TaW2 (Fmmm), under biaxial strain of +0.75% in the (001) plane / DFT (PBE) / maximum distance from Ta to its first-shell neighbors 2.816 Å / strain perpendicular to the (001) plane -0.704 %
Cu2PBr (P-6m2) / DFT-LDA / density of states N(E) averaged over approximately EF ± 0.4 eV 0.365 states/eV per atom
ordered Al0.5Ga1.5O3 (Cm) / DFT-LDA / E_form -2.50 eV atom⁻¹
Pb2SnO4 (P42/mbc), +1.2% biaxial strain in the (100) plane / CHGNet 0.3.0 (machine-learned potential) / strain energy per atom -0.144 meV atom⁻¹ / mean in-plane stress (negative in compression) 0.439 GPa
GeBi3SbTe7 (P3m1) / rev-vdW-DF2 / V/N 32.9 Å3/atom
ordered Sn0.25Ge0.25Si0.5O2 (C2), under uniaxial strain of +0.8% in the [100] direction / PBE+D3(BJ) / mh* (harmonic average over directions) 2.700 m_e
Ti12In2GaSn (P-6m2) / MACE-MPA-0 (machine-learned potential) / V/N 17.6 Å3/atom
ordered TaAs0.5P0.5 (Imm2), +2.25% [100] uniaxial strain, lateral dimensions fixed / DFT (PBE) / average nearest-neighbor distance 2.584 Å / d_min(As–first shell) 2.636 Å / maximum distance from As to its first-shell neighbors 2.636 Å
fcc Pd, -3% (110) biaxial strain, out-of-plane dimension fixed / revPBE / density of states N(E) averaged over approximately EF ± 0.2 eV 1.934 states/eV per atom / avg. Fermi velocity vF 3.214 10⁵ m/s
TiC (P6_3mc) / MACE-MPA-0 (machine-learned potential) / E_form -0.49 eV atom⁻¹; vs observed: TiC (Fm-3m): formation enthalpy -184.5 kJ/mol, or -0.9561 eV/atom (298 K)
Sr2Cu3O5 (Immm), under biaxial strain of -3% in the (100) plane / DFT (PBEsol) / calculated electronic band gap 0.00 eV
MgCdHgTe3 (P3m1) / DFT (PBEsol) (remark: doubtful: the gap is so narrow that the bands may be inverted) / mh* (harmonic average over directions) 0.086 m_e
MnSiN2 (Pna2_1), under biaxial strain of -0.5% in the (010) plane / DFT (PBEsol) / net magnetization 0.00 μ_B/atom
LaBi2O4Br (P4/mmm) / DFT (PBE) / calculated density 7.626 g/cm3 / average nearest-neighbor distance 2.466 Å / lattice parameter along the a axis 4.008 Å / lattice parameter c 9.498 Å / avg. NN distance at the La site (8 neighbors) 2.510 Å
Ta2NbGe3 (P-3m1) / DFT (PBEsol) / minimum optical phonon frequency ω_min at the Γ point (imaginary modes negative) 86.15 1/cm
TiSi5N8 (I-4), at 6 gigapascals / DFT-LDA / lattice parameter along the a axis 6.479 Å / lattice parameter c 6.429 Å / calculated density 3.696 g/cm3 / average nearest-neighbor distance 1.729 Å / d_min(Si–first shell) 1.704 Å / maximum distance from Si to its first-shell neighbors 1.751 Å
YNi4Al (P-6m2), under biaxial strain of -1% in the (10-10) plane / DFT (PBE) / V/N 14.1 Å3/atom
SnCdO2 (P4mm) / DFT-LDA / calculated electronic band gap 0.32 eV
ordered Ga0.5Al0.5P0.875As0.125 (P3m1) / PBE0@PBE / calculated lowest direct bandgap 2.742 eV
NaLaTi2O6 (Amm2), +2.4% (010) biaxial strain, out-of-plane dimension fixed / DFT (PBEsol) / strain energy per atom 15.42 meV atom⁻¹ / mean in-plane stress (negative in compression) 8.447 GPa
ordered Hf0.5Zr0.5SSe, sheet, in-plane strain: +1%, biaxial / optB86b-vdW / ionisation energy 6.05 eV
PbCdH4 (P4/mmm), at 4 gigapascals / DFT (PBE) / ΔV/V0 -6.698 %
YCl3 (C2/m) / DFT-LDA / V/N 28.0 Å3/atom; vs observed: volume 31.05 Å³/atom (diffraction)
Pb2HfNbO6 (P4mm), at 9 GPa / PET-MAD-S 1.6 (machine-learned potential) / V/N 13.1 Å3/atom
hexagonal La2O3 (P-3m1) / PBE+D3(BJ) / V/N 16.3 Å3/atom; vs observed: La2O3 (Ia-3): volume 18.62 Å³/atom (diffraction)
GeSi5 (I-4m2), under biaxial strain of -2.25% in the (001) plane / SevenNet-0 (machine-learned potential) (remark: without LO-TO splitting) / highest-frequency Γ mode without LO–TO splitting 404 1/cm
β-pyrochlore CsW2O6, under biaxial strain of -4.5% in the (001) plane / PET-MAD-S 1.6 (machine-learned potential) / V/N 14.4 Å3/atom
Mn3SnC (Pm-3m), +2% biaxial strain in the (001) plane, other dimensions held / DFT-LDA / density of states N(E) averaged over approximately EF ± 0.2 eV 0.922 states/eV per atom / spin polarization near the Fermi level -29.21 % / maximum site-projected spin moment 1.093 Bohr magnetons; vs observed: unstrained Mn3SnC (cubic antiperovskite, Pm-3m): ordered moment 2.5 μB (for Mn, 6 K, neutron powder diffraction)
MgNi4O5 (P4/mmm) / PBE+U / maximum site-projected spin moment 1.790 Bohr magnetons
H4CoO2BrCl (Cm) / DFT (PBE) / calculated density 2.705 g/cm3 / average nearest-neighbor distance 1.389 Å / lattice parameter along the a axis 8.785 Å / b-axis length 8.467 Å / lattice parameter c 3.703 Å / angle β between the conventional lattice vectors a and c 110.4 deg
ordered Sn0.5Si0.5O2 (C2), at 4 gigapascals / DFT (r2SCAN) / me* 0.54 m_e
Ba2RuNbO6 (P4/mmm), under biaxial strain of +3% in the (110) plane / LDA (VWN) / density of states N(E) averaged over approximately EF ± 0.2 eV 0.437 states/eV per atom / spin polarization near the Fermi level -2.65 % / maximum site-projected spin moment 0.358 Bohr magnetons